Simulation summary

As2Fe3HfTi (R3m) (2/2 superlattice) was studied in MACE-MPA-0+D3(BJ) (machine-learned potential), where its enthalpy of formation equals -0.51 eV atom⁻¹.

Within SOGGA, Si4TaTi (P2/c) (2/2 superlattice) is found to have a cell volume per atom of 13.9 Å³ per atom.

C2Mg2Mo2TiZr (P3m1) (1/1 superlattice) was studied in OFR2 (remark: doubtful: it includes the strain energy of another functional's geometry), where its enthalpy of formation equals -0.29 eV atom⁻¹.

Ba8GeP2Pb (P4/mmm) (2/2 superlattice) was studied in HSEsol, where its calculated band gap Eg equals 0.00 eV.

Within DFT-r2SCAN, FeLiSnTa (F-43m) is found to have a me* of 0.49 mₑ.

Ag2AlGaO4 (P-3m1) (3 + 3 superlattice) was studied in DFT-r2SCAN, where its cell volume per atom equals 11.5 Å³ per atom.

Within DFT-HSE06, Co2NbTa2Ti2W (P-4m2) (1/1 superlattice) is found to have a DOS within ~0.4 eV of EF of 0.460 states/eV per atom.

Pb3S2SnTe2 (Cm) was studied in DFT-PBEsol, where its enthalpy of formation equals -0.41 eV atom⁻¹.

Within DFT-PBEsol, AmI6La (P-3) (2/2 superlattice) (remark: doubtful) is found to have a DOS within ~0.4 eV of EF of 1.105 states/eV per atom and a DOS spin polarization near EF of 81.64 %.

In experiments on AlTi3 (P63/mmc), the band gap is 0 eV (metallic, no gap). AlTi3 (Pmmn) was studied in DFT (LDA), where its calculated band gap Eg equals 0.00 eV.

HfVRuNi (P4mm) was studied in DFT-PBEsol, where its DOS within ~0.4 eV of EF equals 1.054 states/eV per atom.

Ge3S2Se2Sn3Te2 (Pmn2_1) (2/2 superlattice) was studied in AM05 (remark: doubtful: it includes the strain energy of another functional's geometry), where its enthalpy of formation equals -0.23 eV atom⁻¹.

Within TPSS, a 2D form of At2Pb (parallel-stacked bilayer, At on top of Pb) is found to have a calculated lowest direct bandgap of 2.044 eV.

CoFe2Ni4W (P4/mmm) (2/2 superlattice) was studied in DFT-PBEsol, where its total magnetic moment per atom equals 0.77 Bohr magnetons per atom.

Within DFT-HSE06, AsTe (Fm-3m) (remark: doubtful: it includes the strain energy of another functional's geometry) is found to have an enthalpy of formation of 0.17 eV atom⁻¹.

In the lab, CdSe (P63mc) shows a volume of 28.05 Å³/atom (diffraction). Within DFT-r2SCAN, CdSe (Fm-3m) is found to have a cell volume per atom of 23.0 Å³ per atom.

Within r²SCAN+rVV10, LiNaS4Ti2 (P2_1/m) (2/2 superlattice) is found to have a cell volume per atom of 16.8 Å³ per atom.

CeO4Sn (R-3m) (2/2 superlattice) was studied in DFT-r2SCAN, where its shear modulus (VRH average) equals 65.75 GPa, its VRH Young's modulus equals 177.7 GPa, its Poisson's ratio (Voigt–Reuss–Hill average) equals 0.351, its longitudinal sound speed in the polycrystalline material equals 6.256 km/s, its S-wave velocity of the polycrystalline material equals 2.994 km/s and its Debye characteristic temperature from elastic data equals 435.7 K.

Cd2HgSe2Te (Imm2) was studied in EV93, where its me* equals 0.06 mₑ.

alpha-Ti (P63/mmc) was studied in DFT-HSE06, where its DOS within ~0.4 eV of EF equals 0.670 states/eV per atom.

Re2S2SeTe (P-4m2) (2/2 superlattice) was studied in DFT-r2SCAN, where its calculated density equals 8.742 g/cm3, its average nearest-neighbor distance equals 2.456 angstrom, its lattice parameter a equals 7.034 angstrom, its length of lattice vector c equals 9.876 angstrom, its average distance between Te and its 3 nearest neighbours equals 2.798 angstrom and its average distance between Se and its 3 nearest neighbours equals 2.653 angstrom.

BCGa2Hf4 (R3m) (1/1 superlattice) was studied in PET-OMat-S (machine-learned potential), where its elastic tensor component C44 equals 65.63 GPa, its Poisson's ratio (Voigt–Reuss–Hill average) equals 0.261, its longitudinal sound speed in the polycrystalline material equals 4.423 km/s, its S-wave velocity of the polycrystalline material equals 2.517 km/s and its Debye characteristic temperature from elastic data equals 323.4 K.

GeSeSnTe (R3m) was studied in DFT-HSE06, where its lattice parameter a equals 4.198 angstrom, its length of lattice vector c equals 21.78 angstrom, its calculated density equals 5.964 g/cm3, its average nearest-neighbor distance equals 2.831 angstrom and its average distance between Se and its 6 nearest neighbours equals 2.974 angstrom.

AlCoNbRu (F-43m) was studied in optB88-vdW, where its DOS within ~0.4 eV of EF equals 0.672 states/eV per atom, its DOS spin polarization near EF equals 39.24 % and its largest on-site spin moment equals 0.770 μ_B.